Formula  Space group  Case  expt.  Functional  Remark  Result
CaPdF5  C2/c  O substituting for F (site 1 of 3), 3.33% O  -  HSE06 hybrid DFT  doubtful: a hybrid seldom loses a moment, so this one has probably kept a false state from its start  calculated largest energy gap near the Fermi level 0.462 eV; calculated HOMO-LUMO energy gap ΔE_HL 0.000 eV; net μ_spin per cell 0.000 μ_B; largest local spin magnetic moment μ_spin 0.700 μ_B
triclinic Sr₂Zn₂P₃  No. 2  -  -  r2SCAN meta-GGA  -  calculated largest energy gap near the Fermi level 0.484 eV; calculated HOMO-LUMO energy gap ΔE_HL 0.484 eV
MgO  Fm-3m  Ti substituting for Mg, 1 in 27  undoped MgO (magnesia, Fm-3m): band gap 7.8 eV  HSE06 hybrid DFT  -  calculated largest energy gap near the Fermi level 4.520 eV; calculated HOMO-LUMO energy gap ΔE_HL 1.727 eV; net μ_spin per cell 2 μ_B; largest local spin magnetic moment μ_spin 1.614 μ_B
monoclinic AlB₂N₃  No. 6  -  -  HSE06 hybrid DFT  -  calculated largest energy gap near the Fermi level 4.536 eV; calculated HOMO-LUMO energy gap ΔE_HL 4.536 eV
trigonal Sr₃MgV₂O₉  No. 164  Mo_V center, site fraction 1/6  -  MS0  -  calculated largest energy gap near the Fermi level 1.542 eV; calculated HOMO-LUMO energy gap ΔE_HL 0.016 eV
wurtzite-derived ZnSiN₂  -  Rh_Zn center, site fraction 1/8  -  RS-DDH  -  calculated largest energy gap near the Fermi level 2.714 eV; calculated HOMO-LUMO energy gap ΔE_HL 2.714 eV; net μ_spin per cell 3 μ_B; largest local spin magnetic moment μ_spin 1.861 μ_B
monoclinic ZnAl₄GeN₆  No. 8  As_N center (site 4 of 4), site fraction 1/18  -  HSE06 hybrid DFT  -  calculated largest energy gap near the Fermi level 3.079 eV; calculated HOMO-LUMO energy gap ΔE_HL 3.079 eV
Ag2CuAsS4  I-4  Au substituting for Ag (site 1 of 2), 1 in 8  -  sX-LDA  doubtful  calculated largest energy gap near the Fermi level 1.221 eV
Pb4Cd3S5Te2  P1  neutral Cd vacancy (site 3 of 3), 28-atom cell  -  HSE06 hybrid DFT  -  calculated largest energy gap near the Fermi level 1.181 eV; calculated HOMO-LUMO energy gap ΔE_HL 0.000 eV
trigonal In₃AlAs₄  No. 156  In_Al× center, 32 atoms/cell  -  r2SCAN+rVV10  -  calculated largest energy gap near the Fermi level 0.570 eV; calculated HOMO-LUMO energy gap ΔE_HL 0.570 eV
Cu2ZnSnS4  I-4  Lu substituting for Sn, 1 in 4  -  HSE06 hybrid DFT  -  calculated largest energy gap near the Fermi level 1.444 eV; calculated HOMO-LUMO energy gap ΔE_HL 0.000 eV
tetragonal Mg₂GeSe₄  No. 121  Se_Ge× center, 35 atoms/cell  undoped Mg2GeSe4 (orthorhombic, Pnma): band gap 2.02 eV (single crystal)  DFT (PBEsol)  -  calculated largest energy gap near the Fermi level 1.109 eV; calculated HOMO-LUMO energy gap ΔE_HL 1.109 eV
Rh2O3  Pbcn  P substituting for O (site 1 of 2), 1 in 24  undoped Rh2O3 (I, R-3c): band gap 1.4 eV  HSE06 hybrid DFT  -  calculated largest energy gap near the Fermi level 1.354 eV; calculated HOMO-LUMO energy gap ΔE_HL 0.358 eV; net μ_spin per cell 1 μ_B; largest local spin magnetic moment μ_spin 0.156 μ_B
wurtzite GaN  No. 186  -  band gap 3.39 eV (2H, 300 K)  DSH  -  calculated largest energy gap near the Fermi level 3.696 eV; calculated HOMO-LUMO energy gap ΔE_HL 3.696 eV
monoclinic CdSbSe₂I  No. 12  Cd_Sb× center, 30 atoms/cell  -  HSE06 hybrid DFT  -  calculated largest energy gap near the Fermi level 1.903 eV; calculated HOMO-LUMO energy gap ΔE_HL 0.000 eV
KSnBr3  Cmcm  -  -  OFR2  -  calculated largest energy gap near the Fermi level 2.177 eV; calculated HOMO-LUMO energy gap ΔE_HL 2.177 eV
monoclinic MgCd₂Zn₂O₅  No. 8  Cd_Zn× center, 30 atoms/cell  -  TASK  -  calculated largest energy gap near the Fermi level 1.587 eV; calculated HOMO-LUMO energy gap ΔE_HL 1.587 eV
monoclinic Sr₂SiS₄  No. 11  Te_S center (site 2 of 3), site fraction 1/16  Sr2SiS4 (P21/m): optical gap 4.35 eV (roughly, the onset of absorption, at an unstated temperature, by diffuse reflectance, on a powder)  HSE06 hybrid DFT  -  calculated largest energy gap near the Fermi level 3.527 eV; calculated HOMO-LUMO energy gap ΔE_HL 3.527 eV
rhombohedral Pb₂CdSnTe₄  No. 160  -  -  HISS+SOC  -  calculated largest energy gap near the Fermi level 0.324 eV; calculated HOMO-LUMO energy gap ΔE_HL 0.324 eV
BiN9  P-1  -  -  r2SCAN+D3(BJ)-ATM  -  calculated largest energy gap near the Fermi level 2.541 eV; calculated HOMO-LUMO energy gap ΔE_HL 2.541 eV
trigonal Cd₅ZnS₂Te₄  No. 156  -  -  DD-PBE0  -  calculated largest energy gap near the Fermi level 0.996 eV; calculated HOMO-LUMO energy gap ΔE_HL 0.996 eV
monoclinic InAlI₄  No. 11  Iᵢ× center, 24 atoms/cell  -  HSE06 hybrid DFT  -  calculated largest energy gap near the Fermi level 1.882 eV; calculated HOMO-LUMO energy gap ΔE_HL 0.758 eV; net μ_spin per cell 1 μ_B; largest local spin magnetic moment μ_spin 0.314 μ_B
monoclinic CaB₂N₄H₁₆  No. 12  Cd_B center, site fraction 1/6  -  DSH  doubtful  calculated largest energy gap near the Fermi level 4.454 eV
monoclinic La₂Se₃  No. 11  Te_Se center (4-fold site), site fraction 1/24  undoped La2Se3 (I-43d): band gap 2.3 eV  vdW-DF-cx  -  calculated largest energy gap near the Fermi level 0.746 eV; calculated HOMO-LUMO energy gap ΔE_HL 0.746 eV